{"compound": "SbNbC2", "space_group": "P63mc, #186", "system": "at 1 GPa", "method": "r2SCAN+D3(BJ)", "calculated smallest direct gap [eV]": 1.523}
{"compound": "β-tridymite SiO2", "system": "+2.4% uniaxial strain along [11-20]", "method": "PBE0@PBE", "calculated smallest direct gap [eV]": 7.911, "lab value": "unstrained SiO2 (P42/mnm): optical gap = 8.75 eV (single crystal, 290 K, optical absorption threshold)"}
{"compound": "w-BN", "system": "+2.4% biaxial strain in the (0001) plane", "method": "GW (G0W0@PBE)", "calculated smallest direct gap [eV]": 9.743, "lab value": "BN (hexagonal layered, P63/mmc): smallest direct gap = 6.36 eV (film, 300 K, photocurrent excitation spectroscopy)"}
{"compound": "LuTaO4", "space_group": "P2/c, #13", "method": "LAK", "calculated smallest direct gap [eV]": 5.110}
{"compound": "CdZn2S3", "space_group": "P3m1, #156", "system": "-1.6% biaxial strain in the (0001) plane", "method": "HSE06@PBE", "calculated smallest direct gap [eV]": 2.461}
{"compound": "Mg2ZnO3", "space_group": "P-3m1", "system": "-0.75% biaxial strain in the (0001) plane", "method": "HSE06@PBE", "calculated smallest direct gap [eV]": 5.149}
{"compound": "BAlP2", "space_group": "P-4m2, #115", "system": "+1.5% shear strain between [110] and [001]", "method": "r2SCAN+rVV10", "calculated smallest direct gap [eV]": 0.935}
{"compound": "ordered Zr0.5Ti0.5Se2", "space_group": "P21/m, #11", "method": "HSE06", "calculated smallest direct gap [eV]": 0.933}